Simulation summary

DFT (r2SCAN) run on ScAlN2 (C2/m) finished: lattice parameter along the a axis = 10.06 angstrom, b-axis length = 3.032 angstrom, length of lattice vector c = 5.292 angstrom, crystallographic density Dx = 4.168 g/cc, mean nearest-neighbor separation = 2.095 angstrom, lattice angle β of the conventional cell = 99.59 deg
DFT (r2SCAN) run on Nb₄VC₂N₃ (P6̄m2, No. 187) finished: lattice parameter along the a axis = 2.960 angstrom, length of lattice vector c = 14.08 angstrom, crystallographic density Dx = 7.596 g/cc, mean nearest-neighbor separation = 2.194 angstrom
DFT (r2SCAN) run on Y₃AlO (Pm3̄m, No. 221) finished: lattice parameter along the a axis = 4.719 angstrom, crystallographic density Dx = 4.892 g/cc, mean nearest-neighbor separation = 2.555 angstrom, average nearest-neighbor distance around Y (CN = 2) = 2.360 angstrom
DFT-PBEsol run on magnesium germanium nitride (R3̄m, No. 166), [112̄0] axis strained uniaxially by +1% finished: lattice parameter along the a axis = 2.965 angstrom, length of lattice vector c = 14.90 angstrom, crystallographic density Dx = 5.453 g/cc, mean nearest-neighbor separation = 2.068 angstrom, shortest center-to-vertex distance in the Ge coordination polyhedron = 2.028 angstrom, maximum first-shell bond length around germanium = 2.053 angstrom; vs expt.: unstrained MgGeN2 (Pna21): density = 4.41 g/cm³ (X-ray density, X-ray powder diffraction)
DFT (r2SCAN) run on TiTaC (R3m, No. 160) finished: lattice parameter along the a axis = 3.101 angstrom, length of lattice vector c = 14.61 angstrom, crystallographic density Dx = 9.860 g/cc, mean nearest-neighbor separation = 2.128 angstrom
DFT (r2SCAN) run on AgGa₂AsSe₂ (I4̄m2, No. 119) finished: lattice parameter along the a axis = 3.987 angstrom, length of lattice vector c = 18.29 angstrom, crystallographic density Dx = 5.485 g/cc, mean nearest-neighbor separation = 2.478 angstrom
hybrid DFT (HSE06) run on Ba₂LaRuO₆ (P1̄, No. 2), at a pressure of 4 GPa (remark: not the ground state) finished: lattice parameter along the a axis = 5.944 angstrom, b-axis length = 5.945 angstrom, length of lattice vector c = 5.981 angstrom, crystallographic density Dx = 6.719 g/cc, mean nearest-neighbor separation = 2.129 angstrom, shortest center-to-vertex distance in the O coordination polyhedron = 1.936 angstrom
DFT (r2SCAN) run on MgHgS₂ (R3̄m, No. 166), +1% isotropic strain within the (0001) plane finished: lattice parameter along the a axis = 3.982 angstrom, length of lattice vector c = 21.45 angstrom, crystallographic density Dx = 4.888 g/cc, mean nearest-neighbor separation = 2.392 angstrom, shortest center-to-vertex distance in the Mg coordination polyhedron = 2.622 angstrom, maximum first-shell bond length around magnesium = 2.622 angstrom
DFT (r2SCAN) run on Sr₂HgGe (Fm3̄m, No. 225) finished: lattice parameter along the a axis = 7.806 angstrom, crystallographic density Dx = 6.262 g/cc, mean nearest-neighbor separation = 3.380 angstrom
DFT (r2SCAN) run on CsClF₆ (R3̄m, No. 166), [112̄0] axis strained uniaxially by -1% (remark: doubtful: two programs disagree under PBEsol) finished: lattice parameter along the a axis = 5.728 angstrom, length of lattice vector c = 15.19 angstrom
DFT (r2SCAN) run on LaCoH₆ (R3̄m, No. 166), -1.5% isotropic strain within the (0001) plane finished: lattice parameter along the a axis = 4.468 angstrom, length of lattice vector c = 11.47 angstrom, crystallographic density Dx = 5.122 g/cc, mean nearest-neighbor separation = 1.634 angstrom, shortest center-to-vertex distance in the H coordination polyhedron = 1.513 angstrom, maximum first-shell bond length around hydrogen = 1.513 angstrom
HSE06+D3 run on TiP₂O₆F₂ (P3̄m1, No. 164), +0.75% isotropic strain within the (0001) plane finished: lattice parameter along the a axis = 5.256 angstrom, crystallographic density Dx = 2.836 g/cc, mean nearest-neighbor separation = 1.549 angstrom, shortest center-to-vertex distance in the P coordination polyhedron = 1.503 angstrom, maximum first-shell bond length around phosphorus = 1.542 angstrom, strain component in the direction normal to (0001) = -0.823 %
DFT (r2SCAN) run on Ba₃FeBi₂O₉ (P3̄m1, No. 164) finished: lattice parameter along the a axis = 5.943 angstrom, length of lattice vector c = 7.306 angstrom, crystallographic density Dx = 7.652 g/cc, mean nearest-neighbor separation = 2.249 angstrom, shortest center-to-vertex distance in the Fe coordination polyhedron = 2.015 angstrom, maximum first-shell bond length around iron = 2.015 angstrom
DFT (r2SCAN) run on TiAgCu₄ (F4̄3m, No. 216) finished: lattice parameter along the a axis = 6.810 angstrom, crystallographic density Dx = 8.622 g/cc, mean nearest-neighbor separation = 2.546 angstrom, shortest center-to-vertex distance in the Ti coordination polyhedron = 2.823 angstrom, maximum first-shell bond length around titanium = 2.949 angstrom
DFT (r2SCAN) run on BeZnSe₂ (R3m, No. 160), [0001] axis strained uniaxially by +1% finished: lattice parameter along the a axis = 3.823 angstrom, length of lattice vector c = 19.03 angstrom, crystallographic density Dx = 4.803 g/cc, mean nearest-neighbor separation = 2.298 angstrom, shortest center-to-vertex distance in the Zn coordination polyhedron = 2.406 angstrom, maximum first-shell bond length around zinc = 2.451 angstrom
DFT (r2SCAN) run on hexagonal cadmium(II) selenide, [112̄0] axis strained uniaxially by -1.5% finished: lattice parameter along the a axis = 4.348 angstrom, length of lattice vector c = 7.102 angstrom, crystallographic density Dx = 5.530 g/cc, mean nearest-neighbor separation = 2.650 angstrom, shortest center-to-vertex distance in the Se coordination polyhedron = 2.650 angstrom, maximum first-shell bond length around selenium = 2.658 angstrom; vs expt.: unstrained CdSe (P63mc): a = 6.05 Å, density = 5.66 g/cm³
DFT (r2SCAN) run on La3CuSnSe7 (P63) finished: lattice parameter along the a axis = 10.77 angstrom, length of lattice vector c = 6.371 angstrom, crystallographic density Dx = 5.973 g/cc, mean nearest-neighbor separation = 2.584 angstrom, shortest center-to-vertex distance in the Sn coordination polyhedron = 2.492 angstrom, maximum first-shell bond length around tin = 2.541 angstrom; vs expt.: a = 10.721, c = 6.277 Å (hexagonal), density = 6.1208 g/cm³ (hexagonal, calculated from X-ray cell)
DFT (r2SCAN) run on CuGePS (R3m, No. 160) finished: lattice parameter along the a axis = 3.747 angstrom, length of lattice vector c = 18.46 angstrom, crystallographic density Dx = 4.420 g/cc, mean nearest-neighbor separation = 2.215 angstrom
DFT-PBEsol run on Cd₃Hg₂Se₃Te₂ (Cm, No. 8) finished: lattice parameter along the a axis = 22.98 angstrom, b-axis length = 4.431 angstrom, length of lattice vector c = 6.245 angstrom, crystallographic density Dx = 6.675 g/cc, mean nearest-neighbor separation = 2.673 angstrom, lattice angle β of the conventional cell = 105.7 deg
DFT (r2SCAN) run on GaAl₃N₃Sb (Cm, No. 8) (remark: doubtful: two programs disagree under PBEsol) finished: lattice parameter along the a axis = 12.47 angstrom, length of lattice vector c = 6.713 angstrom, lattice angle β of the conventional cell = 112.8 deg
DFT (r2SCAN) run on CdMgZnSSe₂ (Cc, No. 9) finished: lattice parameter along the a axis = 7.140 angstrom, b-axis length = 12.33 angstrom, length of lattice vector c = 7.129 angstrom, crystallographic density Dx = 4.399 g/cc, mean nearest-neighbor separation = 2.432 angstrom, lattice angle β of the conventional cell = 109.3 deg
r2SCAN+D3(BJ) run on Pt₄S₃Se₅ (P3m1, No. 156), +1% isotropic strain within the (0001) plane finished: lattice parameter along the a axis = 3.698 angstrom, length of lattice vector c = 20.25 angstrom, crystallographic density Dx = 8.803 g/cc, mean nearest-neighbor separation = 2.467 angstrom, shortest center-to-vertex distance in the S coordination polyhedron = 2.435 angstrom, maximum first-shell bond length around sulfur = 2.435 angstrom
DFT (r2SCAN) run on α-sodium aluminum dioxide finished: lattice parameter along the a axis = 2.863 angstrom, length of lattice vector c = 15.81 angstrom, crystallographic density Dx = 3.638 g/cc, mean nearest-neighbor separation = 2.030 angstrom; vs expt.: a = 2.868, c = 15.88 Å (α-NaFeO2 type), density = 3.61 g/cm³ (α-NaFeO2 type, high-pressure form, synthesised at 110 kbar and 900 C)
r2SCAN+rVV10 run on tetragonal plumbous oxide, -1.5% isotropic strain within the (110) plane finished: lattice parameter along the a axis = 3.955 angstrom, length of lattice vector c = 4.936 angstrom, crystallographic density Dx = 9.600 g/cc, mean nearest-neighbor separation = 2.308 angstrom, shortest center-to-vertex distance in the O coordination polyhedron = 2.308 angstrom, maximum first-shell bond length around oxygen = 2.308 angstrom; vs expt.: unstrained PbO (PbO type, P4/nmm): a = 3.97, c = 5 Å; unstrained PbO (α, P4/nmm): density = 9.13 g/cm³
r2SCAN+D3(BJ) run on TiSn₃Se₈ (P2/m, No. 10), [100] axis strained uniaxially by +2.4% finished: lattice parameter along the a axis = 6.744 angstrom, b-axis length = 3.745 angstrom, length of lattice vector c = 12.10 angstrom, crystallographic density Dx = 5.628 g/cc, mean nearest-neighbor separation = 2.657 angstrom, shortest center-to-vertex distance in the Se coordination polyhedron = 2.587 angstrom
DFT (r2SCAN) run on CaSnO3 (Imma) finished: lattice parameter along the a axis = 5.640 angstrom, b-axis length = 7.916 angstrom, length of lattice vector c = 5.608 angstrom, crystallographic density Dx = 5.486 g/cc, mean nearest-neighbor separation = 2.106 angstrom, average nearest-neighbor distance around Ca (CN = 5) = 2.397 angstrom; vs expt.: CaSnO3 (perovskite type, Pnma): density = 5.572 g/cm³ (X-ray cell volume)
DFT (r2SCAN) run on Sc₆Bi₂SbS₃ (C2/m, No. 12), [010] axis strained uniaxially by -1.6% finished: lattice parameter along the a axis = 6.766 angstrom, b-axis length = 11.50 angstrom, length of lattice vector c = 7.010 angstrom, crystallographic density Dx = 5.814 g/cc, mean nearest-neighbor separation = 2.707 angstrom, shortest center-to-vertex distance in the Sb coordination polyhedron = 2.910 angstrom
DFT (r2SCAN) run on bismuth oxysulphide (Pnnm, No. 58), at a pressure of 4 GPa finished: lattice parameter along the a axis = 3.797 angstrom, b-axis length = 11.82 angstrom, length of lattice vector c = 3.797 angstrom, crystallographic density Dx = 9.399 g/cc, mean nearest-neighbor separation = 2.460 angstrom, shortest center-to-vertex distance in the S coordination polyhedron = 3.163 angstrom; vs expt.: Bi2O2S (Pnnm): a = 3.874 Å (X-ray diffraction, on the paper's own axes)
DFT (r2SCAN) run on SiGe (P4₃22, No. 95), [001] axis strained uniaxially by +2.4% finished: lattice parameter along the a axis = 5.513 angstrom, length of lattice vector c = 5.680 angstrom, crystallographic density Dx = 3.874 g/cc, mean nearest-neighbor separation = 2.394 angstrom, shortest center-to-vertex distance in the Ge coordination polyhedron = 2.411 angstrom, maximum first-shell bond length around germanium = 2.448 angstrom
DFT (r2SCAN) run on RuGa₂ (Fddd, No. 70) finished: lattice parameter along the a axis = 4.728 angstrom, b-axis length = 8.189 angstrom, length of lattice vector c = 8.684 angstrom, crystallographic density Dx = 9.503 g/cc, mean nearest-neighbor separation = 2.558 angstrom, shortest center-to-vertex distance in the Ru coordination polyhedron = 2.558 angstrom; vs expt.: a = 8.19, c = 8.712 Å (orthorhombic TiSi2 type, ceramic, powder XRD, on the paper's own axes)
DFT (r2SCAN) run on BaAcO₂Br (I4mm, No. 107) finished: lattice parameter along the a axis = 4.285 angstrom, length of lattice vector c = 13.86 angstrom, crystallographic density Dx = 6.215 g/cc, mean nearest-neighbor separation = 2.701 angstrom, average nearest-neighbor distance around Br (CN = 22) = 4.056 angstrom
DFT (r2SCAN) run on Cd₄SeTe₃ (Pm, No. 6) finished: lattice parameter along the a axis = 7.464 angstrom, b-axis length = 4.564 angstrom, length of lattice vector c = 7.889 angstrom, crystallographic density Dx = 5.631 g/cc, mean nearest-neighbor separation = 2.750 angstrom, lattice angle β of the conventional cell = 90.03 deg